Calculated properties

We ran LAK on silicon at the phosphorus position (next to 6 Nb) in As1 Nb2 P3 Ta2 (Pmm2) (16.7% Si) (remark: doubtful) and found that its density of states within about 0.4 eV of the Fermi level is 0.286 states/eV per atom. We ran TPSS on nitrogen at the oxygen position (6-fold site) in O6 Ru1 Sn1 Sr2 (I4/m) (16.7% N) and found that its density of states within about 0.4 eV of the Fermi level is 0.388 states/eV per atom, its spin polarisation near the Fermi level is 40.60 %, its net spin moment of the cell is 1.009 μB and its largest spin moment on one atom is 0.562 μB. When Mo1 S4 Ta1 (P-6m2) is calculated with optB88-vdW, the density of states within about 0.4 eV of the Fermi level is 0.336 states/eV per atom. We ran DFT-r2SCAN on SnGe6Si (P3m1) and found that its density of states within about 0.4 eV of the Fermi level is 0.057 states/eV per atom. We ran DFT-PBEsol on beta-tin silicon and found that its density of states within about 0.4 eV of the Fermi level is 0.389 states/eV per atom. We ran DFT-PBEsol on neutral germanium on the tungsten site in Ge1 Si1 W1 (I4mm) (27-atom cell) (remark: doubtful: the average over energy may be far from the value at the Fermi level itself, and can even change the other way) and found that its density of states within about 0.4 eV of the Fermi level is 0.246 states/eV per atom. When rock-salt titanium monocarbide is calculated with MS2, the density of states within about 0.4 eV of the Fermi level is 0.138 states/eV per atom. When indium at the silicon position (next to 1 Nb, 5 Si, 1 Ta and 3 Ti) in Nb1 Si6 Ta1 Ti1 (P2) (1 in 24) is calculated with DFT-r2SCAN, the density of states within about 0.4 eV of the Fermi level is 0.270 states/eV per atom. We ran DFT-r2SCAN on C1 Mo3 N3 Ti1 (P3m1) and found that its density of states within about 0.4 eV of the Fermi level is 0.436 states/eV per atom. We ran DFT-r2SCAN on L21 MnNi2In and found that its density of states within about 0.4 eV of the Fermi level is 0.560 states/eV per atom, its spin polarisation near the Fermi level is -43.36 % and its largest spin moment on one atom is 3.928 μB. Measurements on MnNi2In (Fm-3m) find an ordered moment of 3.7 μB (for Mn, 15 K, XMCD). We ran DFT-r2SCAN on In substituting for Hg in potarite (PdHg) (P4/mmm) (1 in 16) and found that its density of states within about 0.4 eV of the Fermi level is 0.307 states/eV per atom. We ran DFT-PBEsol on a neutral Ag-on-Sn antisite in Ag2NiSn (P4/nmm) (32-atom cell) and found that its density of states within about 0.4 eV of the Fermi level is 0.469 states/eV per atom.